DFT results

With r2SCAN, we obtain for a free-standing 2D crystal of TiSSe (constrained to the SnSSe lattice) (remark: doubtful) an electron affinity of 5.51 eV.
Calculations on InScSi<sub>2</sub>O<sub>7</sub> in C2 (uniaxially strained by +3% along [010]) with LDA yield a ΔE vs. the undeformed cell of 3.774 meV/atom and a stress along the uniaxial loading direction (positive for tension) of 3.571 GPa.
Calculations on wurtzite AlN in P6<sub>3</sub>mc with LDA yield a hole effective mass (harmonic mean over directions) of 0.660 mₑ.
Calculations on HfTiCrN<sub>3</sub> in P3m1 with SevenNet-l3i5 (machine-learned potential) yield a second-order elastic constant C<sub>44</sub> of 80.63 GPa, a Poisson's ratio (Hill) of 0.347, a longitudinal sound velocity v<sub>l</sub> (polycrystalline) of 5.653 km/s, a S-wave velocity of the polycrystalline material of 2.735 km/s and an elastic-constant Debye temperature T<sub>D</sub> of 424.6 K.
With PET-OMat-S (machine-learned potential), we obtain for Al2NP in P3m1 (+2% biaxial strain in the (0001) plane) (remark: without LO-TO splitting) a highest phonon wavenumber at q = 0 (without LO–TO splitting) of 627 cm-1.
Calculations on trigonal Se in P3<sub>2</sub>21 with HSE06@PBE yield a calculated band-gap energy of 1.00 eV. As measured, it has a band gap of 1.74 eV (hexagonal, 300 K).
With PBEsol, we obtain for InSe in P6<sub>3</sub>/mmc (constrained to the InTe lattice) a density of states N(E) averaged over approximately E<sub>F</sub> ± 0.2 eV of 0.430 states/eV per atom.
Calculations on SnTiBa<sub>2</sub>O<sub>6</sub> in Amm2 (uniaxially strained by +0.8% along [001]) with HSEsol yield a calculated smallest valence-to-conduction band gap at the same k-point of 4.133 eV.
With HSE06, we obtain for BiSbTe3 in R3m (-2.25% biaxial strain in the (0001) plane, other dimensions held) a calculated band-gap energy of 0.32 eV.
Calculations on ordered CsTlBr<sub>1.5</sub>Cl<sub>1.5</sub> in Fmm2 (uniaxially strained by -1.6% along [010]) with r2SCAN yield a maximum distance from Cl to its first-shell neighbors of 2.983 angstrom and an avg. transverse strain ε<sub>T</sub> of 0.305 %.
With HSE06+D3(BJ), we obtain for a free-standing 2D crystal of CuLiBr<sub>2</sub> (+0.5% in-plane uniaxial strain perpendicular to the shortest lattice vector) (remark: doubtful: the reference from which the result counts may be unsound) an ionisation energy of 6.76 eV.
Calculations on wurtzite AlP in P6<sub>3</sub>mc with GW (G₀W₀@PBE) yield a calculated smallest valence-to-conduction band gap at the same k-point of 3.292 eV. When AlP (zincblende, F-43m) is measured, the smallest direct gap is 3.63 eV (4 K, optical).
With HSE06@PBE, we obtain for Sr<sub>2</sub>OCl<sub>2</sub> in Cmmm a calculated band-gap energy of 5.07 eV.
Calculations on VTa<sub>3</sub>O<sub>10</sub> in Pm with PBE yield a hole effective mass (harmonic mean over directions) of 2.195 mₑ.
Calculations on L12 MgAg3 in Pm-3m with TPSS yield an atomic volume of 17.4 Å³ per atom. Experimentally, it has a volume of 17.34 Å³/atom (diffraction).
With r2SCAN, we obtain for ordered Cd<sub>0.5</sub>Zn<sub>0.5</sub>S in P3m1 (P3m1-type order, 12% pairs of dissimilar atoms) a calculated density of 4.481 g/cm3, a mean distance to the closest neighbouring atom of 2.411 angstrom, a lattice parameter a of 3.965 angstrom and a length of lattice vector c of 26.34 angstrom.
Calculations on NiAl in R-3m with PBEsol yield a density of states N(E) averaged over approximately E<sub>F</sub> ± 0.2 eV of 0.403 states/eV per atom and a mean Fermi speed of 6.307 10⁵ m/s.
With PBEsol, we obtain for Pt<sub>3</sub>PdSiGe<sub>3</sub> in Pm ((010) biaxial strain, ε = -1.6%) an atomic volume of 15.6 Å³ per atom.
Calculations on HfAl<sub>2</sub>SrO<sub>6</sub> in P4/mmm with PBE yield a calculated band-gap energy of 2.18 eV.
With PET-OMAD-S (machine-learned potential), we obtain for AlSc<sub>2</sub>YN<sub>4</sub> in P2/m a ΔE<sub>f</sub> of -1.69 eV atom⁻¹.
With PBE, we obtain for ordered MgSn<sub>0.5</sub>Ge<sub>0.5</sub>O<sub>3</sub> in R3 ((11-20) biaxial strain, ε = -1%) a ΔE vs. the undeformed cell of 2.301 meV/atom and an average of the two in-plane principal stresses (tension taken as positive) of -3.317 GPa.
Calculations on Mg<sub>3</sub>SSe<sub>2</sub> in I-4m2 with LDA yield a calculated smallest valence-to-conduction band gap at the same k-point of 2.431 eV.
Calculations on VSiO4 in I41md with HSE06+D3(BJ)-ATM yield a total magnetic moment per atom of 0.17 μ_B/atom.
Calculations on Fe3Pt2Pd3 in P-4m2 with EAM (force field) yield a lowest zone-centre optic mode frequency (negative when imaginary) of 89.92 cm-1.
Calculations on GaAs in Pa-3 (constrained to the InAs lattice) with PBE0 (remark: doubtful: the k-mesh, or the interpolation on it, may be too coarse) yield a calculated smallest valence-to-conduction band gap at the same k-point of 0.672 eV. Experiment gives unstrained GaAs (F-43m) a band gap of 1.43 eV (bulk).
Calculations on Cd<sub>4</sub>As<sub>2</sub>S in P3m1 (biaxially strained by -3% in the (0001) plane, cell otherwise fixed) with MACE-MPA-0 (machine-learned potential) yield a ΔE vs. the undeformed cell of 16.45 meV/atom and an average of the two in-plane principal stresses (tension taken as positive) of -3.072 GPa.
With r2SCAN, we obtain for NiPtMo in Imm2 a density of states N(E) averaged over approximately E<sub>F</sub> ± 0.2 eV of 0.629 states/eV per atom and a mean Fermi speed of 4.412 10⁵ m/s.
Calculations on Sc<sub>2</sub>AgNaTe<sub>2</sub>Se<sub>2</sub> in P4/mmm with LAK yield an atomic volume of 25.1 Å³ per atom.
Calculations on ordered SnMoSe<sub>1.5</sub>Te<sub>2.5</sub> in P3m1 with PBE (remark: doubtful: it includes the strain energy of another functional's geometry) yield a ΔE<sub>f</sub> of -0.12 eV atom⁻¹.
Calculations on CuPd<sub>3</sub> in I4/mmm with PBE yield an atomic volume of 14.8 Å³ per atom.
Calculations on antiperovskite GaCr<sub>3</sub>N ((001) biaxial strain, ε = -1.2%) with PBE (remark: without LO-TO splitting) yield a highest phonon wavenumber at q = 0 (without LO–TO splitting) of 694 cm-1.
Calculations on In in R-3m with LDA (remark: doubtful) yield a density of states N(E) averaged over approximately E<sub>F</sub> ± 0.4 eV of 0.440 states/eV per atom.